Computed values

| formula | symmetry | system | theory | remark | ionization energy (IE) calculated with a semilocal XC functional [eV] | depth of the conduction band minimum below the vacuum level in semilocal DFT [eV] | measured |
|---|---|---|---|---|---|---|---|
| Sn2Ta2O7(010) | #36 | atoms: as cut | r2SCAN meta-GGA | - | 5.10 | 2.94 | - |
| MgZnS2(010) | #33 | against: water | r2SCAN+rVV10 | - | 6.59 | 3.10 | - |
| LiAlTeSe | Cc | (010) surface, atoms: as cut | r2SCAN+rVV10 | - | 5.57 | 2.82 | - |
| orthorhombic ZnGeN2 | Pna21 | (100) surface, atoms: as cut | r2SCAN meta-GGA | - | 6.20 | 3.90 | - |
| corundum-type indium oxide(01-12) | - | - | r2SCAN+rVV10 | - | 6.58 | 4.76 | In2O3 (Ia-3): ionisation energy 8.15 eV, electron affinity 4.5 eV |
| CeNi(BO3)2 | R-3 | (10-14) surface, against: water | r2SCAN+U | - | 6.79 | 5.25 | - |
| Ga2MoO6(100) | #60 | - | r2SCAN+rVV10 | - | 8.59 | 6.46 | - |
| lithium strontium orthosilicate(10-14) | #152 | - | r2SCAN+rVV10 | - | 6.13 | 0.82 | - |
| rhombohedral lanthanum tungsten nitride(12-32) | - | - | r2SCAN+rVV10 | from the mean of two unlike faces | 4.74 | 3.37 | - |
| MgIn2Te2Se2(0001) | #164 | - | r2SCAN+rVV10 | - | 5.51 | 3.83 | - |
| zinc blende gallium phosphide(110) | #216 | - | r2SCAN+D3 | - | 5.50 | 3.68 | ionisation energy 6.01 eV ((110) face), electron affinity 3.74 eV ((110) face, photoemission ionisation energy less the band gap) |
| ZnMnO3(01-12) | #148 | - | r2SCAN+rVV10 | - | 6.46 | 4.37 | - |